Simulation summary

Experimentally, AgBiSe2 (P-3m1) at ambient pressure has a band gap of 0.6 eV (at an unstated temperature).
Q: What does DFT (r2SCAN) give for rhombohedral AgBiSe2 [R-3m] (at 1.5 GPa)?
A: The calculated band gap is 0.47 eV.

Q: What does DFT (r2SCAN) give for FePtTaTi [F-43m, cubic]?
A: The density is 12.99 g/cm³, the mean distance to the nearest neighbour is 2.711 Å, the lattice constant a is 6.260 Å and the mean distance from the Pt site to its 8 nearest neighbours is 2.711 Å.

In the lab, C2H4N4 (P21/c) shows a volume of 8.89 Å³/atom (293 K, diffraction).
Q: What does DFT-LDA give for C2H4N4 [P2_1/c, monoclinic]?
A: The volume is 9.1 Å³/atom.

Q: What does DFT (PBEsol) give for NaHCl2 [Pnnm] (+1.5% uniaxial strain along [010])?
A: The mean electron effective mass is 0.42 m_e.

Task: estimate the DFT (PBEsol) result for O8Si3Sr2 [C2/m, monoclinic].
Answer: formation energy -2.90 eV/atom

Task: estimate the DFT (PBEsol) result for Nb3TiSi2Sn2 [P-3m1] (P-3m1 order with 20% unlike pairs).
Answer: longitudinal speed of sound in a polycrystal 5.468 km/s, transverse speed of sound in a polycrystal 2.856 km/s and elastic Debye temperature 359.3 K

Q: What does DFT (PBEsol) give for AgNiPt5 [R3m, rhombohedral]?
A: The formation energy is 0.03 eV/atom.

Q: What does SevenNet-0 (machine-learned potential) give for BC2Sc2Ta2 [P1, triclinic]?
A: The lowest optical phonon at the zone centre (negative if imaginary) is 98.05 cm⁻¹.

Task: estimate the SOGGA11 result for CrAl3 [I4/mmm] (-1% uniaxial strain along [001]) (remark: not the ground state).
Answer: density of states within about 0.2 eV of the Fermi level 0.612 states/eV per atom, spin polarisation near the Fermi level 28.48 % and largest spin moment on one atom 1.785 μB

Experimentally, Pb2Y (phase not stated) has a formation enthalpy of -111.7 kJ/mol (direct isoperibol calorimetry).
Task: estimate the MACE-MPA-0 (machine-learned potential) result for Pb2Y [Cmcm, orthorhombic].
Answer: formation energy -0.40 eV/atom

Task: estimate the r²SCAN+rVV10 result for Pb2Po2S3Sb2 [P-3m1, trigonal].
Answer: elastic constant C33 51.03 GPa, elastic constant C44 22.41 GPa and Poisson's ratio (Hill average) 0.273

Task: estimate the PET-OMAD-S (machine-learned potential) result for ordered Cu2GeSe1.5S1.5 [Pm, monoclinic].
Answer: formation energy -0.18 eV/atom

Q: What does SOGGA give for Cu4Ti3 [I4/mmm, tetragonal] ([110] axis strained uniaxially by -1.5%)?
A: The net magnetic moment is 0.05 μB/atom.

Task: estimate the LDA (VWN) result for AlLuPt2 [Fm-3m, cubic] (using the ScPt2Al cell parameters).
Answer: density of states within about 0.2 eV of the Fermi level 0.410 states/eV per atom and mean Fermi velocity 8.233 10⁵ m/s

Task: estimate the vdW-DF-cx result for Sn2TiPtSe8 [P2/m] (at 2 GPa).
Answer: density of states within about 0.4 eV of the Fermi level 0.262 states/eV per atom

Q: What does PET-OMat-S (machine-learned potential) give for Al2Fe6N [P4/mmm, tetragonal] (remark: without LO-TO splitting)?
A: The highest zone-center phonon frequency is 555 cm-1.